Calculated properties

We ran DFT-r2SCAN on a germanium atom occupying an arsenic lattice site (Ge_As) in Y4SbAsSe2 (space group No. 10) (1 in 4) and found that its substitution energy is 1.1 eV. When K2Ti2O5 (010) (space group No. 12) (7.5 Å film) is calculated with DFT-r2SCAN, the ionization energy is 5.7 eV. When AgCo4MnTe8 (space group No. 216) is calculated with MACE-MPA-0 (machine-learned potential), the shear modulus (Hill average) is 21.96 GPa, the Young's modulus (Hill average) is 58.29 GPa, the elastic constant C11 is 79.09 GPa, the elastic constant C12 is 44.81 GPa, the elastic constant C44 is 25.92 GPa and the highest zone-centre vibration of the computed cell is 249.0 cm⁻¹. When Pd4AuZn5 (110) (space group No. 123) (4.1 Å film) is calculated with optB88-vdW, the density of states within about 0.2 eV of the Fermi level is 0.397 states/eV per atom. We ran TM on KTaN2 (space group I-42d) and found that its calculated widest gap near the Fermi level is 2.612 eV and its calculated gap between filled and empty levels is 2.612 eV. Measurements on KTaN2 (Pbca) find a band gap of 2.5 eV (powder, diffuse reflectance). When Br substituting for Se (site 6 of 8) in a sheet of HfPt4S2Se8 (1 in 16) is calculated with DFT-PBEsol (remark: doubtful: this method may have relaxed the cell to another structure than the given one), the work function is 4.6 eV. When a selenium atom occupying a sulfur lattice site (Se_S) (site 2 of 3) in ordered GaTe0.625S0.375 (space group No. 156) (1 in 9) is calculated with PET-OMat-S+D3(BJ) (machine-learned potential), the substitution energy is 0.1 eV. When a (110)-oriented film of Pd8ZnIn2 (about 12 Å thick (on the ordered crystal's own axes), with Cd for the outermost In) is calculated with DFT-PBEsol, the mean distance to the nearest neighbour is 2.658 Å, the height between the outermost atoms is 10.88 Å and the distance from a replaced site to the nearest atom of the rest of the film is 2.728 Å. We ran PET-OMat-S (machine-learned potential) on VCu2 (space group No. 139) (remark: without LO-TO splitting) and found that its highest zone-center phonon frequency is 256 cm-1. When ordered Ta0.5Nb0.5C (11-20) (space group No. 160) (7.7 Å film) is calculated with r2SCAN+SOC, the density of states within about 0.2 eV of the Fermi level is 0.407 states/eV per atom. When a nanosheet of ordered WSe0.5Te1.5 (space group No. 26) (2 layers) is calculated with DFT-HSE06, the calculated band gap is 1.3 eV. We ran vdW-DF-cx on La2NiPtSn (space group No. 6) and found that its density of states within about 0.4 eV of the Fermi level is 0.724 states/eV per atom.